LAK run on hexagonal scandium oxysulfide in P63/mmc, V_{O}^0 center, 30-atom supercell finished: calculated widest band gap in the vicinity of the Fermi level = 1.690 eV, calculated highest occupied to lowest unoccupied eigenvalue gap = 0.982 eV
PBE+rVV10L run on triclinic TeSe5 in P1, Se_{Te}^0 center, 30-atom supercell finished: calculated widest band gap in the vicinity of the Fermi level = 0.660 eV, calculated highest occupied to lowest unoccupied eigenvalue gap = 0.660 eV
B3LYP run on LaY2LuO6 in P3m1 finished: calculated widest band gap in the vicinity of the Fermi level = 6.005 eV, calculated highest occupied to lowest unoccupied eigenvalue gap = 6.005 eV
DFT-PBE run on delafossite CuRhO2 in R-3m finished: calculated widest band gap in the vicinity of the Fermi level = 0.733 eV, calculated highest occupied to lowest unoccupied eigenvalue gap = 0.733 eV [measured: optical gap 1.9 eV (roughly, at an unstated temperature, by diffuse reflectance, on a powder)]
DFT-PBE run on SiGe2N4 in P1, Al substituting for Ge (site 6 of 8), 1 in 8 (remark: doubtful: the moment doesn't fit the electron count, so bands are partly filled on this k-mesh) finished: calculated widest band gap in the vicinity of the Fermi level = 3.095 eV, calculated highest occupied to lowest unoccupied eigenvalue gap = 0.000 eV
DFT-PBEsol run on Zr2SiGeO8 in I-4, neutral O interstitial, 24-atom cell finished: calculated widest band gap in the vicinity of the Fermi level = 3.869 eV, calculated highest occupied to lowest unoccupied eigenvalue gap = 3.869 eV
PBE0@PBE run on orthorhombic SnGeO4 in Pmn21, Si_{Sn} center, 1 out of 4 finished: calculated widest band gap in the vicinity of the Fermi level = 3.921 eV, calculated highest occupied to lowest unoccupied eigenvalue gap = 3.921 eV
DFT-r2SCAN run on monoclinic LuScSi2O7 in C2, V_{O}^0 center (site 1 of 4), 33-atom supercell finished: calculated widest band gap in the vicinity of the Fermi level = 3.329 eV, calculated highest occupied to lowest unoccupied eigenvalue gap = 3.329 eV
DFT-PBEsol run on tetragonal Ag2PbSnSe4 in I-4, Bi_{Sn} center, 1 out of 4 finished: calculated widest band gap in the vicinity of the Fermi level = 0.372 eV, calculated highest occupied to lowest unoccupied eigenvalue gap = 0.000 eV
AM05 run on trigonal yttrium oxyselenide in P-3m1, V_{Y}^0 center, 30-atom supercell finished: calculated widest band gap in the vicinity of the Fermi level = 2.271 eV, calculated highest occupied to lowest unoccupied eigenvalue gap = 0.000 eV
DFT-HSE06 run on rhombohedral In3AlP2As2 in R3m finished: calculated widest band gap in the vicinity of the Fermi level = 1.038 eV, calculated highest occupied to lowest unoccupied eigenvalue gap = 1.038 eV
DFT-HSE06 run on monoclinic MgSnO2 in Pm finished: calculated widest band gap in the vicinity of the Fermi level = 2.839 eV, calculated highest occupied to lowest unoccupied eigenvalue gap = 2.839 eV
PBE+D4 run on BaTe2 in I4/mcm, neutral Te vacancy, 24-atom cell finished: calculated widest band gap in the vicinity of the Fermi level = 0.350 eV, calculated highest occupied to lowest unoccupied eigenvalue gap = 0.350 eV
PBE0@PBE run on hexagonal WSSe in P-6m2, V_{S}^0 center (site 1 of 2), 48-atom supercell finished: calculated widest band gap in the vicinity of the Fermi level = 1.488 eV, calculated highest occupied to lowest unoccupied eigenvalue gap = 1.488 eV [measured: WSSe (P3m1): optical gap 1.84 eV (film, 1 layer, photoluminescence band centre)]
DFT-r2SCAN run on β-Ge3N4 in P63/m finished: calculated widest band gap in the vicinity of the Fermi level = 2.351 eV, calculated highest occupied to lowest unoccupied eigenvalue gap = 2.351 eV
DFT-PBEsol run on double perovskite Ba2LuNbO6, Lu_{Ba}^0 center, 30-atom supercell finished: calculated widest band gap in the vicinity of the Fermi level = 3.035 eV, calculated highest occupied to lowest unoccupied eigenvalue gap = 0.000 eV
HSE06@PBE run on hexagonal In2GaAlO6 in P-6m2 finished: calculated widest band gap in the vicinity of the Fermi level = 3.187 eV, calculated highest occupied to lowest unoccupied eigenvalue gap = 3.187 eV
DFT-PBE run on tetragonal W3MoO12 in P4 finished: calculated widest band gap in the vicinity of the Fermi level = 0.444 eV, calculated highest occupied to lowest unoccupied eigenvalue gap = 0.444 eV
PBE+D4 run on Ga3AlAs4 in Amm2 finished: calculated widest band gap in the vicinity of the Fermi level = 0.392 eV, calculated highest occupied to lowest unoccupied eigenvalue gap = 0.392 eV [measured: Ga0.75Al0.25As (alloy, F-43m): band gap 1.81 eV (film, 300 K, direct, reflectivity)]
DFT-HSE06 run on Sn3GeO8 in P2, In substituting for Sn (site 1 of 3), 1 in 6 finished: calculated widest band gap in the vicinity of the Fermi level = 2.269 eV, calculated highest occupied to lowest unoccupied eigenvalue gap = 0.353 eV, total spin magnetic moment of the cell = 1 μB, largest local magnetic moment (spin contribution) = 0.310 μB
DFT-HSE06 run on monoclinic Al2B3N5 in Cm, Zn_{Al} center (site 1 of 2), 1 out of 6 finished: calculated widest band gap in the vicinity of the Fermi level = 3.892 eV, calculated highest occupied to lowest unoccupied eigenvalue gap = 0.000 eV
DFT-PBE run on orthorhombic cadmium sulfide in Imm2, biaxially strained by +0.75% in the (110) plane finished: calculated widest band gap in the vicinity of the Fermi level = 1.086 eV, calculated highest occupied to lowest unoccupied eigenvalue gap = 1.086 eV [measured: unstrained CdS (phase not stated): band gap 2.5 eV (macroscopic crystal)]
WC run on NaLi2PS4 in I-4, As substituting for S, 1 in 16 finished: calculated widest band gap in the vicinity of the Fermi level = 1.036 eV, calculated highest occupied to lowest unoccupied eigenvalue gap = 0.350 eV
DFT-PBEsol run on triclinic KNaLi6Pb2O8 in P1, Ag_{Li} center (site 5 of 6), 1 out of 12 finished: calculated widest band gap in the vicinity of the Fermi level = 1.292 eV, calculated highest occupied to lowest unoccupied eigenvalue gap = 1.022 eV